| formula | space group | experimental value | method | result |
|---|---|---|---|---|
| BaLi2F4 | P2, no. 3 | - | r2SCAN | cell volume per atom 12 A^3/atom |
| LiIr | P-6m2 | - | PBE | E_form -0.2 eV/atom |
| GdKCs2Cl6 | P2_1/c, no. 14 | - | PBE | maximum local moment m_max 6.88 Bohr magnetons; saturation magnetisation μ_0M_s 0.22 T; E(lowest non-FM order) − E(FM) 0.0 meV per magnetic atom |
| thallium hexafluorophosphate | Pa-3, no. 205 | - | evGW0 | calculated bandgap 10.8 eV |
| CaMnF5 | Immm | - | r2SCAN+U | E_form -3.4 eV/atom |
| NaYSi2O8H4 | P1, no. 1 | - | HSE06 | cell volume per atom 10 A^3/atom |
| FeLi2KF6 | I4mm, no. 107 | - | r2SCAN+U | cell volume per atom 13 A^3/atom |
| AuCuLa2Se4 | P2/c, no. 13 | - | r2SCAN with spin-orbit coupling | r2SCAN spin splitting at the valence band maximum 0.000 meV; r2SCAN Rashba coefficient α_R at the valence band maximum 0.00 eV Å; spin splitting at the bottom of the conduction band with the r2SCAN meta-GGA 0.000 meV; r2SCAN Rashba coefficient α_R at the CBM 0.00 eV Å; valence-band-edge valley splitting calculated with r²SCAN 0.000 meV |
| TaTlS3 | Pnma, no. 62 | optical gap 0.78 eV (at an unstated temperature) | HSE06 | calculated smallest direct band-gap energy E_g,dir 0.94 eV |
| NaZn2InS4 | R-3m | - | r2SCAN | mass density 4.04 g/cm³; ΔE vs. competing phases 28 meV per atom; cohesive energy per atom 3.30 eV/atom |
| Na4(O2)(OH)2 | Cmce | - | r2SCAN+rVV10 | E_form -1.4 eV/atom |
| Cd3SeS2I4 | Pm, no. 6 | - | HSE06 | calculated bandgap 2.3 eV |
| Ta3ScC4 | Pm-3m, no. 221 | - | LDA | mass density 12.16 g/cm³; electronic density of states at the Fermi level N(E_F) 0.26 per eV per atom |
| IrRhMn2 | I4/mmm, no. 139 | - | r2SCAN | mass density 12.40 g/cm³; ΔE vs. competing phases 4 meV per atom; cohesive energy per atom 5.20 eV/atom; electronic density of states at the Fermi level N(E_F) 0.64 per eV per atom |
| NaCs2Cl3 | P6_3/mmc, no. 194 | - | r2SCAN+rVV10 | net spin moment 0.0 μB per atom |
| BaNbO16I5 | Cc, no. 9 | band gap 3.64 eV | HSE06 | calculated bandgap 4.2 eV |